According to rev-vdW-DF2, ordered Si2.5Ge0.5C2 (I-4) (-1% biaxial strain in the (001) plane) has a volume of 12 Å³ per atom.

According to WC, ordered Cd0.5Zn0.5S0.5Se0.5 (P3m1) (+2.4% uniaxial strain along [0001]) has a calculated band gap of 0.4 eV. Measurements on Cd0.5Zn0.5S0.5Se0.5 (wurtzite, P63mc) find a band gap of 2.43 eV (film, 300 K, optical transmission).

According to PBE, fcc Fe (Fm-3m) (remark: not the ground state; doubtful) has a bulk modulus of 185 GPa. Measurements on it find a bulk modulus of 127 GPa (fcc, zero-pressure term of linear pressure fit, synchrotron X-ray diffraction).

According to LDA, Co6PtNi (P-6m2) (+1.6% uniaxial strain along [0001]) has a density of states within about 0.2 eV of the Fermi level of 0.742 states/eV per atom, a spin polarisation near the Fermi level of -53.55 % and a largest spin moment on one atom of 1.691 μB.

According to PBEsol, FeCdIn8 (C222) (+1.8% shear strain between [010] and [100]) has a magnetic moment of 0.2 μB per atom.

According to PBEsol, CuCd4As3 (P-6m2) (at 3 GPa) has a density of states within about 0.2 eV of the Fermi level of 0.322 states/eV per atom.

At the PET-MAD-S 1.6 (machine-learned potential) level, Cs4PtPdF12 (R-3m) shows an elastic constant C44 of 12.79 GPa.

At the PBEsol level, K4SnO4 (P-1) (-1.5% biaxial strain in the (001) plane) shows a longest distance from Sn to its first shell of neighbours of 1.989 Å and a strain normal to the (001) plane of 1.596 %.